DFT results

HSE12s+SOC gives ordered LuIn₀.₅Ga₀.₅N₂ [Amm2, No. 38] a theoretical minimum vertical band gap of 2.567 eV, a hole effective mass (harmonic mean over directions) of 0.972 m₀, a GH of 48.99 GPa, a polycrystalline Young's modulus (Hill) of 132.1 GPa, a Poisson's ratio (Hill) of 0.348 and an isotropic aggregate VP of 5.075 km s⁻¹. PBEsol predicts that Be₃PbS₃Se [P3m1, No. 156] has a formation enthalpy of -0.72 eV/atom. r²SCAN0 gives ordered Si₀.₈₇₅Sn₀.₁₂₅ [I4̄2m, No. 121] a cell volume per atom of 21.4 A^3/atom. SevenNet-l3i5 (machine-learned potential) predicts that vacancy-ordered double perovskite Cs₂RuBr₆ has a formation enthalpy of -1.12 eV/atom. rev-vdW-DF2 predicts that L12 Pt₃Ge (remark: without LO-TO splitting) has a highest phonon wavenumber at q = 0 (without LO–TO splitting) of 174 1/cm. LDA gives MoGeO₂ [C2/m, No. 12] a lowest zone-center optical phonon frequency (negative if imaginary) of 80.59 1/cm. HSE06 predicts that ordered Mo₀.₇₅W₀.₂₅O₃ [P4, No. 75] has a formation enthalpy of -1.91 eV/atom. M05 gives CaI₂ [R3̄m, No. 166] a theoretical minimum vertical band gap of 6.327 eV. r2SCAN predicts that YMn2O6 [P-31m] (remark: without LO-TO splitting) has a highest phonon wavenumber at q = 0 (without LO–TO splitting) of 701 1/cm. SevenNet-l3i5 (machine-learned potential) predicts that V₃Al [Cmmm, No. 65] has a cell volume per atom of 14.0 A^3/atom. HSE06 gives wurtz-kesterite Cu₂ZnSiS₄ (-2% [100] uniaxial strain) a cell volume per atom of 18.2 A^3/atom. Experiment gives unstrained Cu2ZnSiS4 (Pmn21) a volume of 18.26 Å³/atom (296 K, diffraction). PBEsol predicts that RuSe₂ [Pnnm, No. 58] has a cell volume per atom of 17.9 A^3/atom. Experiment gives RuSe2 (Pa-3) a volume of 17.41 Å³/atom (diffraction).